DFT results

Compound & Space group & System & experimental value & Functional & Remark & Result \\
\hline
Sn$_2$Sc$_6$Ge & P31m & neutral Sc vacancy (11-fold site), periodic cell with 27 atoms & - & DFT-r2SCAN & - & density of states within about 0.4 eV of the Fermi energy 1.161 states/eV per atom \\
YSb$_4$Te$_7$ & P$\bar{3}$m1 & neutral interstitial Sb, 36-atom supercell, referenced to the pure elements & - & r²SCAN+D3(BJ) & - & E$_{form}$ 0.58 eV \\
MnIr3Al2 & P4/mmm & neutral Mn vacancy, 24-atom cell & - & LAK & - & density of states within about 0.4 eV of the Fermi energy 0.367 states/eV per atom; spin polarization near the Fermi level 18.32 %; net spin magnetic moment per cell 3.706 Bohr magnetons; largest atomic spin magnetic moment 3.872 Bohr magnetons \\
Cr$_5$V$_3$ & Cmmm & - & - & DFT-PBEsol & - & density of states within about 0.4 eV of the Fermi energy 0.749 states/eV per atom \\
TaPt14Cu & P4/mmm & Al substituting for Pt (site 5 of 5), 7.14% Al & - & r²SCAN+SOC & - & density of states within about 0.4 eV of the Fermi energy 0.763 states/eV per atom \\
(11$\bar{2}$0)-oriented TiHfN$_2$ surface & R$\bar{3}$m & 7.7 Å thick film & - & DFT-HSE06 & - & density of states within about 0.2 eV of the Fermi energy 0.355 states/eV per atom \\
alpha-AgGaO2 & R-3m & - & band gap = 2.5 eV (3-layer polytype, powder, diffuse reflectance) & DD-r²SCANH & - & calculated widest band gap in the vicinity of the Fermi level 2.310 eV; calculated energy separation between the highest filled and lowest empty states 2.310 eV \\
ZrSe$_2$Br$_2$ & P$\bar{1}$ & freestanding sheet, number of layers: 2 & - & DFT (LDA) & - & calculated smallest direct gap 1.280 eV \\
(110)-oriented chalcopyrite CuBSe$_2$ surface & I$\bar{4}$2d & 3.7 Å thick film & - & DFT-PBEsol & - & surface energy σ 0.29 J/m2 \\
NaLi2AcP2 & P-3m1 & - & - & DFT-HSE06 & doubtful: differences from other cells or methods may come from unequal k-meshes, smearings or other settings & calculated widest band gap in the vicinity of the Fermi level 1.472 eV \\
A15 Mo$_3$Si & - & Re atom occupying a Si lattice site, 1/8 substitution & - & DFT (LDA) & - & density of states within about 0.4 eV of the Fermi energy 0.608 states/eV per atom \\
SnGe$_6$ & Imm2 & As atom occupying a Ge lattice site (site 2 of 7), 1/24 substitution & - & r²SCAN+rVV10 & - & density of states within about 0.4 eV of the Fermi energy 0.150 states/eV per atom \\
Ag5Cu & P4/mmm & neutral Ag vacancy (site 3 of 3), 24-atom cell & - & DFT-r2SCAN & - & density of states within about 0.4 eV of the Fermi energy 0.266 states/eV per atom \\
ReRb$_2$Br$_6$ & Fm$\bar{3}$m & neutral Br vacancy, periodic cell with 36 atoms & - & DFT-PBEsol & not the ground state; doubtful: the moment doesn't fit the electron count, so bands are partly filled on this k-mesh & net spin magnetic moment per cell 12.2 Bohr magnetons; largest atomic spin magnetic moment 2.327 Bohr magnetons \\
BaCoP2O7 & P-1 & N substituting for O (site 2 of 7), 7.14% N & - & DFT-r2SCAN & - & net spin magnetic moment per cell 7 Bohr magnetons; largest atomic spin magnetic moment 2.772 Bohr magnetons \\
(100)-oriented Co$_2$RhIr surface & I$\bar{4}$m2 & 3.6 Å thick film & - & DFT-r2SCAN & - & density of states within about 0.2 eV of the Fermi energy 0.930 states/eV per atom; spin polarization near the Fermi level -31.91 %; largest atomic spin magnetic moment 2.203 Bohr magnetons \\
(010)-oriented M'-type TaGdO$_4$ surface & - & 5.5 Å thick film & - & DFT-HSE06 & - & net magnetization 1.17 μB per atom \\
(010)-oriented SnKH surface & P2$_1$/m & 9.2 Å thick film & - & DFT-r2SCAN & - & surface energy σ 0.45 J/m2 \\
(010)-oriented SrTeF$_6$ surface & C2/m & 9.5 Å thick film & - & DFT-r2SCAN & - & surface energy σ 0.42 J/m2 \\
BiAuO$_2$ & - & film, in (001) orientation,, roughly 12 angstroms thick, using the ordered phase's crystallographic axes, outermost bismuth atoms replaced by arsenic & - & HISS & - & calculated smallest direct gap 2.974 eV \\
Al6C3N2 & R-3m & Br substituting for C (4-fold site), 1 in 9 & - & DFT (LDA) & - & calculated widest band gap in the vicinity of the Fermi level 0.589 eV; calculated energy separation between the highest filled and lowest empty states 0.000 eV \\
(001)-oriented Ni$_4$Pt$_5$ surface & C2/m & 7.6 Å thick film & - & DFT-PBEsol & - & net magnetization 0.43 μB per atom \\
TaHf$_2$Te$_6$ & C2/m & - & - & SCAN+rVV10 & doubtful: it includes the strain energy of another functional's geometry & formation enthalpy -0.63 eV atom⁻¹ \\
orthorhombic K2ZnSi2O6 & C222_1 & N substitutional on O (N_O) (site 1 of 4), 1 in 24 & - & WC & - & net spin magnetic moment per cell 1 Bohr magnetons; largest atomic spin magnetic moment 0.706 Bohr magnetons \\
gamma2-Al$_8$Cr$_5$ & - & Mo atom occupying a Cr lattice site (next to 3 Al and 9 Cr), 1/10 substitution & - & HLE17 & doubtful & density of states within about 0.4 eV of the Fermi energy 0.492 states/eV per atom; spin polarization near the Fermi level -10.49 %; net spin magnetic moment per cell 25.84 Bohr magnetons; largest atomic spin magnetic moment 3.398 Bohr magnetons \\
Sr2Ca2SnPb3Te8 & C2/m & - & - & PET-OMAD-S (machine-learned potential) & - & Hill-averaged shear modulus G$_H$ 21.71 GPa; E$_{Hill}$ 54.96 GPa; maximum zone-centre vibrational frequency of the computational cell 162.8 cm⁻¹; energy of mixing ΔE$_{mix}$ (reference states: SrCaSn$_2$Te$_4$ and SrCaPb$_2$Te$_4$, both in space group P2/m) -1.368 meV/atom; Poisson's ratio (Hill) 0.266; polycrystalline longitudinal sound velocity 3.310 km/s \\
In$_7$Pd$_2$Ca & I4/mmm & - & - & r²SCAN+SOC & - & density of states within about 0.4 eV of the Fermi energy 0.347 states/eV per atom \\
NiCaF$_6$ & R$\bar{3}$ & O atom occupying a F lattice site, 1/24 substitution & - & WC & doubtful: it includes the strain energy of another functional's geometry & energy of substitution 2.93 eV \\
(10$\bar{1}$1)-oriented Ni$_3$Cu$_2$Ge$_2$ surface & R$\bar{3}$m & 10.1 Å thick film & - & HSE12s & - & work function 4.75 eV \\
(110)-oriented SnNiNb surface & F$\bar{4}$3m & 6.3 Å thick film & - & DFT-PBEsol & - & work function 4.58 eV \\
(101)-oriented Ni$_2$SrSi$_2$ surface & I4/mmm & 7.5 Å thick film & - & DFT-r2SCAN & - & density of states within about 0.2 eV of the Fermi energy 0.490 states/eV per atom \\
TiVCN & R3m & P atom occupying a N lattice site (next to 6 Ti), 1/8 substitution & - & DFT-PBEsol & - & energy of substitution 4.11 eV \\